Calculated properties

compound, symmetry, system, method, remark, result, expt.
SnCu2K2Te4, "Fmm2, #42", (100) slab, r2SCAN+rVV10, -, surface energy σ 0.32 J/m^2, -
BaSb2O6, "P-31m, #162", -, HSE06, -, formation energy -1.93 eV/atom, -
Ra3Ga2O6, I4/mmm, -, HISS, -, calculated bandgap energy E_g from HISS 2.84 eV; calculated difference between the lowest direct and fundamental band gaps (E_dir − E_g) in HISS 0.38 eV, -
primitive tetragonal Rh4LuB4, -, -, r2SCAN, -, atomic volume 11.5 Å³ per atom, Rh4LuB4 (Ccce): volume = 11.36 Å³/atom (diffraction)
Sr2RhCu, Amm2, -, r2SCAN, -, formation energy -0.18 eV/atom, -
Mg26SiSe27, "Fm-3m, #225", -, r2SCAN, -, magnetization M 0.00 μ_B/atom, -
Ga2InTe3, "C2/m, #12", -, DD-r2SCANH with spin-orbit coupling, -, calculated band-gap energy 1.72 eV, -
VScO3, "Ibca, #73", "(111) slab, on: cation", r2SCAN+U, with the H2O split, adsorption energy for H2O bound to a cationic metal or metalloid centre -1.84 eV; E_ads(CO) − E_ads(H2O) on a metal or metalloid ion 1.16 eV, -
ZnSe, -, -, r2SCAN+rVV10, -, ρ_calc 5.33 g/cm³; energy above the convex hull of competing phases -494 meV atom⁻¹; E_coh 3.01 eV/atom, "density = 5.262 g/cm³ (cubic, single crystal, 298 K), cohesive energy = 2.58 eV per atom (heats of formation)"
MnGdO4, "I41/amd, #141", -, r2SCAN, -, largest atom-resolved magnetic moment 6.88 μB; volume magnetization μ_0M 0.00 T; energy gain of the FM state over the most stable alternative spin configuration -7 meV per magnetic atom, -
SnThPo, "P4/nmm, #129", -, HSE06, -, calculated band-gap energy 0.00 eV, -
NbZrHf4Si4, "P4/m, #83", -, r2SCAN, -, formation energy -0.85 eV/atom, -
Cr3In2O8, "C2/m, #12", -, r2SCAN+rVV10, -, formation energy -2.19 eV/atom, -
Sc3AsTe2, "R-3m, #166", -, r2SCAN+rVV10, -, G 48 GPa; Young's modulus 119 GPa, -
BiInO2, P63/mmc, -, r2SCAN, -, B_0 126 GPa, -
Sn4Fe, "Cmme, #67", -, r2SCAN, -, atomic volume 25.0 Å³ per atom, -
Zr5Ce3O16, "C222, #21", -, r2SCAN, -, G 44 GPa; Young's modulus 121 GPa, -
NbS2Br2, C2/m, Zr on Nb's site, "r2SCAN+rVV10, against HSE06's band edges", -, "deepest defect transition level, from the nearer of the VBM and CBM 0.78 eV; donor ionisation energy (E_C − E_D) 2.05 eV; acceptor ionization energy ΔE_A from the valence band edge 1.56 eV; defect capture barrier E_b (classical) 1.41 eV; acceptor-related photoluminescence band maximum ħω_max 1.27 eV", -
GaGe2Sb, "I-42d, #122", start: HSE06, G0W0 from HSE06, -, minimum direct G0W0 band gap (HSE06 starting point) 0.43 eV; G0W0 offset of the lowest direct gap above the band gap (HSE06 starting point) 0.00 eV, -
PdV, "P4/mmm, #123", -, PBEsol, -, atomic volume 13.6 Å³ per atom, -
SnAlPt6, "P4/mmm, #123", (112) slab, r2SCAN, "on (112), nearest to Al and Pt", energy barrier for H2O dissociation from the molecularly adsorbed state (r²SCAN) 0.50 eV; r2SCAN dissociative adsorption energy of H2O (adjacent fragments) -0.60 eV; r2SCAN TS energy for H2O dissociation relative to the gas-phase molecule and clean surface -0.131 eV, -
WTa8Ti7C16, "P-1, #2", -, r2SCAN, -, magnetization M 0.00 μ_B/atom, -
Cr2MnO8, "C2/m, #12", -, HSE06, -, calculated lowest direct bandgap 2.70 eV, -
Sc2GeTe4, "Fd-3m, #227", -, r2SCAN+rVV10, -, ρ_calc 5.00 g/cm³; energy above the convex hull of competing phases 88 meV atom⁻¹; E_coh 4.15 eV/atom, -
GaAuCd2Se2S2, "Cm, #8", -, r2SCAN+rVV10, -, atomic volume 24.0 Å³ per atom, -
Zn3Ta, "Pm-3m, #221", -, PBEsol, -, G 83 GPa; Young's modulus 211 GPa, -
Mg4TeSe3, R3m, -, r2SCAN+rVV10, -, atomic volume 27.8 Å³ per atom, -
A15 V3Ge, -, -, PBEsol, -, weighted surface energy γ̄ (Wulff shape) 2.54 J/m^2; fraction of the Wulff shape covered by the predominant {hkl} family 49 %; flatness of the equilibrium crystal shape 1; elongation of the equilibrium morphology 1; Wulff shape sphericity Ψ 0.98; formation energy of a 5 nm nanoparticle -0.134 eV/atom, -
RuCd3Hg8Te12, "P1, #1", -, r2SCANh, -, calculated band-gap energy 0.00 eV, -
Ca3Si2As4, "P21/c, #14", -, HSE06, -, atomic volume 23.8 Å³ per atom, volume = 23.92 Å³/atom (diffraction)
HfTe7S8O32, P1, -, HSE06, -, formation energy -1.14 eV/atom, -
c-BP, -, -, r2SCAN, -, G 174 GPa; Young's modulus 388 GPa, "shear modulus = 157 GPa (polycrystal, derived from nanoindentation modulus and X-ray bulk modulus), Young's modulus = 362 GPa (polycrystal, nanoindentation)"